DFT results

compound & space group & case & functional & result & measured \\
\hline
barium lead sulfide (BaPb$_2$S$_3$) & P$\bar{3}$m1, no. 164 & - & PBEsol & lowest ω$_{opt}$(Γ) (< 0 if imaginary) 43.15 cm^-1 & - \\
scandium bromide (ScBr$_2$) & Fm$\bar{3}$m, no. 225 & - & rev-vdW-DF2 & E$_f$ -1.47 eV per atom & - \\
tungsten phosphide & F$\bar{4}$3m, no. 216 & - & PBE & cell volume per atom 19.9 A^3/atom & WP (Pnma): volume = 14.39 Å³/atom (diffraction) \\
RuCo2NiSi8 & R3m & -1.5% uniaxial strain along [11-20] & PBEsol & average DOS within approximately ±0.4 eV of the Fermi level 0.313 states/eV per atom; energy difference ΔE with respect to the unstrained lattice 1.348 meV atom⁻¹; uniaxial stress (tension positive) -2.159 GPa & - \\